DFT results

The (11-20) surface of CdSnS3 (R-3) (13.2 Å film) was studied in DFT-PBEsol (remark: doubtful: it includes the strain energy of another functional's geometry), where its surface energy per unit area equals 0.5 J/m².
Within DFT-PBEsol, CuPt-ordered InAs0.5Sb0.5 (R3m) is found to have a density of states within about 0.4 eV of the Fermi energy of 0.054 states/eV per atom.
ordered TiGe0.5Si1.5(100) (C2) (4.2-Å-thick slab) was studied in DFT-r2SCAN, where its WF equals 4.3 eV.
Te1 Zn1(110) (17.3-Å-thick slab) was studied in PET-OMAD-S (machine-learned potential), where its surface energy per unit area equals 0.3 J/m². As measured, it has a surface energy of 0.56 J/m² ((110) face, fracture energy, fracture experiments).
The Va_Sc (q = 0) defect (site 3 of 3) in Al1 N3 Sc2 (P-3m1) (48-atom supercell, referenced to the pure elements) was studied in DFT-PBE, where its E_f equals 9.3 eV.
The Va_N (q = 0) defect (next to 3 Ta and 3 Ti) in N4 Nb2 Ta1 Ti1 (P3m1) (biaxially strained by +1.5% in the (0001) plane, supercell of 32 atoms, pure-element chemical potentials) was studied in MACE-MPA-0 (machine-learned potential), where its E_f equals 2.0 eV.
Ca substituting for Na (site 2 of 3) in Na2TaO3 (C2/m) (1 in 12) was studied in DFT-r2SCAN, where its substitution energy equals -0.2 eV.
Within DFT-r2SCAN, cubic Na3SbSe4 is found to have an atomic volume of 26 Å^3/atom. As measured, it has a volume of 26.38 Å³/atom (diffraction).